Computed values

AgH₃N₃C₃O₃Cl (R3m) | OFR2 | computed minimum direct band gap 4.033 eV
Mg₂ZrIn (P4/mmm) | r²SCAN | lowest zone-centre optic mode frequency (negative when imaginary) 90.20 cm-1
BaSr3ZnAu (Pmm2) | MACE-MPA-0 (machine-learned potential) | formation energy from the elements -0.26 eV atom⁻¹
LaZnGa2 (R-3m) | HSE06 | DOS within ~0.2 eV of E_F 0.307 states/eV per atom | mean Fermi velocity ⟨v_F⟩ 6.802 10⁵ m/s | Hill shear modulus 44.87 GPa | Young's modulus (Voigt–Reuss–Hill average) 110.4 GPa | single-crystal elastic constant C11 136.5 GPa | single-crystal elastic constant C12 36.63 GPa
Pb₃Sn₂Se₂Te₃ (R3m) | r²SCAN | effective mass of electrons 0.14 m_e
RbZn₂BO₃Cl₂ (R32) | evGW@r2SCAN | computed bandgap 7.56 eV; vs measured: optical gap 6.25 eV (UV absorption edge)
Ti3Se (Cmcm) | SevenNet-0 (machine-learned potential) (remark: doubtful: it relaxed to a cell whose proportions differ from the given one's by over 8%) | atomic volume 16.8 A^3/atom
TiAgAl (P6₃/mmc) | HISS | DOS within ~0.2 eV of E_F 0.492 states/eV per atom
Li₂Sn₂Se₃ (C2/m) | HSE06 | average bond length from Sn to its 5 closest atoms 2.973 angstrom
ZrAuCu₂ (Pmm2) | r²SCAN | electron-phonon resistivity at 300 K 20.6 μΩ-cm
HfGe₃Zr₄N₂ (Fmmm) | MS-B86bl | formation energy from the elements -0.34 eV atom⁻¹
half-Heusler TaIrSn | r²SCAN (remark: without LO-TO splitting) | highest phonon wavenumber at q = 0 (without LO–TO splitting) 197 cm-1
TaNb2VN4 (P3m1) | SCAN (remark: doubtful: it includes the strain energy of another functional's geometry) | formation energy from the elements -1.27 eV atom⁻¹
Al₂GaP₃Ge₃S₃ (P31m) | HSE06+D3(BJ) | atomic volume 21.0 A^3/atom
LaScSe2 (R3m) | PBEsol (remark: without LO-TO splitting) | highest phonon wavenumber at q = 0 (without LO–TO splitting) 242 cm-1
InVO₄ (Pnc2), at the lattice parameters of InNbO₄ | r²SCAN | average nearest-neighbor distance ⟨d_NN⟩ 1.838 angstrom | average distance from the V site to its 4 nearest neighbors 1.780 angstrom
RuPt (P-6m2) | r²SCAN | phonon contribution to the basal-plane electrical resistivity at 300 K 23.70 μΩ-cm | c-axis ρ_e-ph at 300 K 21.30 μΩ-cm | total EPC strength λ 0.776 | average distance an electron travels between collisions at 300 K 2.720 nm
LaAg₃Si (Cm), at the lattice parameters of LaAg₃Ga | rev-vdW-DF2 | DOS within ~0.2 eV of E_F 0.424 states/eV per atom
SrYAlGa3 (R3m) | r2SCAN+D3(BJ) | computed bandgap 0.00 eV
ZrSnSe₄ (P2/m) | HSE06+D3(BJ) | excess enthalpy over a mechanical mixture of R3̄m SnSe₂ and R3̄m ZrSe₂ 60.83 meV atom⁻¹
CaIn₃ (Pm3̄m) | HSE06 | Poisson's ratio from the Hill-averaged bulk and shear moduli 0.265 | isotropic aggregate V_P 3.334 km/s | transverse wave speed c_T in a polycrystalline solid 1.885 km/s | Debye temperature (elastic) 210.2 K
Hg₅SeTe₄ (I4̄) | r²SCAN | formation energy from the elements -0.21 eV atom⁻¹
La₂O₃ (R3̄c) | HSE06 | computed bandgap 5.19 eV; vs measured: La2O3 (P-3m1): band gap 5.7 eV
Rb₂TlI₃ (Immm), (001)-plane biaxial strain: -0.75% | PET-OMat-S (machine-learned potential) | atomic volume 49.6 A^3/atom
Zn₂GaPN₄ (I4̄) | r2SCAN+D4 | m_h* (harmonic average over directions) 1.005 m_e
BeCdSn2As4 (I-4) | r²SCAN (remark: without LO-TO splitting) | highest phonon wavenumber at q = 0 (without LO–TO splitting) 473 cm-1
NbPO₅ (P4/nmm) | r²SCAN | atomic volume 12.1 A^3/atom; vs measured: NbPO5 (P4/n): volume 11.97 Å³/atom (298 K, diffraction)
Pb₄SnTe₅ (Immm) | r²SCAN | lowest zone-centre optic mode frequency (negative when imaginary) -42.10 cm-1
InGa₄PAs₄ (R3m) | r²SCAN | atomic volume 23.3 A^3/atom
InS (R3̄m) | LDA | computed bandgap 0.53 eV; vs measured: InS (β, orthorhombic, Pnnm): band gap 2.07 eV (indirect)
BaAu₂As₂ (P2₁/m) | HSE06 | DOS within ~0.2 eV of E_F 0.345 states/eV per atom
InGa3AlP5 (R3m) | rev-vdW-DF2 | effective mass of electrons 0.12 m_e